Computed values

compound & symmetry & system & functional & remark & result & measured \\
\hline
KTmS2 & R-3m & - & HSE06 & - & largest spin moment on one atom 1.989 μB & - \\
BaAgVTe3 & P21/m & (010)-oriented surface, thickness t = 8.5 Å & HISS & - & largest spin moment on one atom 2.743 μB & - \\
CsRbLi4Sb2 & Pmm2 & neutral Sb vacancy defect (site 2 of 2), 32 atoms per supercell & HSE06 & - & largest spin moment on one atom 0.033 μB & - \\
La2FeCoO6 & R-3 & - & HSE06 & - & largest spin moment on one atom 4.128 μB & - \\
CaHSBr & P63mc & Br-site Se, site fraction 1/18 & B3LYP & doubtful: differences from other cells or methods may come from unequal k-meshes, smearings or other settings & largest spin moment on one atom 0.508 μB & - \\
HfVO4 & Pmc21 & - & r2SCAN & - & largest spin moment on one atom 1.044 μB & - \\
B2 ScCo & - & (110)-oriented surface, thickness t = 10.9 Å & r²SCAN+rVV10 & - & largest spin moment on one atom 1.382 μB & - \\
GdBiO3 & Cm & - & r2SCAN & - & largest spin moment on one atom 6.906 μB & - \\
scheelite GdNbO4 & - & (101)-oriented surface, thickness t = 4.7 Å & HISS & - & largest spin moment on one atom 6.890 μB & - \\
Cs4RuO4 & I4/m & (100)-oriented surface, thickness t = 4.3 Å & PBEsol & not the ground state & largest spin moment on one atom 1.015 μB & - \\
In15NiSe16 & P3m1 & - & r²SCAN+rVV10 & doubtful: the moment doesn't fit the electron count, so bands are partly filled on this k-mesh & largest spin moment on one atom 0.925 μB & - \\
wolframite-type FeVO4 & - & - & TASK & not the ground state & largest spin moment on one atom 4.176 μB & FeVO4 (P-1): ordered moment 4.51 μB (for Fe, the largest of three sites, along the ellipse's major axis, at 2 K, by neutron diffraction) \\
HMnNiO3 & Cmc21 & - & r2SCAN & - & largest spin moment on one atom 3.375 μB & - \\
Mn2PdN & C2/m & - & HSE06 & - & largest spin moment on one atom 3.631 μB & - \\
orthorhombic perovskite LaVO3 & - & (100)-oriented surface, thickness t = 8.2 Å & r2SCAN & not the ground state & largest spin moment on one atom 1.618 μB & - \\
BaSr2FeO5 & - & (010) film, about 12 Å thick (on the ordered crystal's own axes), with S for the outermost O & r2SCAN & - & largest spin moment on one atom 3.908 μB & - \\
NpSeO5 & P21/m & - & sX-LDA & - & largest spin moment on one atom 1.859 μB & - \\
HfV3O8 & Cm & - & HSE12s & - & largest spin moment on one atom 0.852 μB & - \\
LiIrF6 & R-3 & - & PBEsol+SOC & - & largest spin moment on one atom 0.715 μB; largest orbital moment on one atom, in size 0.270 μB & - \\
VNbO4 & P2/c & (001)-oriented surface, thickness t = 7.5 Å & v2-sregTM & - & largest spin moment on one atom 1.765 μB & - \\
trirutile WV2O6 & - & - & HSE12s & - & largest spin moment on one atom 1.673 μB & ordered moment 0.9 μB (for V, neutron powder diffraction) \\
Li4MoO5 & P-1 & O-site Br (site 2 of 5), site fraction 1/20 & optB86b-vdW & doubtful: differences from other cells or methods may come from unequal k-meshes, smearings or other settings & largest spin moment on one atom 0.749 μB & - \\
Tl2MnSnCl6 & R-3 & (11-20) surface, 3.7 Å film & PBEsol & not the ground state; doubtful: the result may have an error that comes from the set-up or the analysis & largest spin moment on one atom 4.241 μB & - \\
PuI3 & Cmcm & - & rVV10+U & - & largest spin moment on one atom 4.894 μB & - \\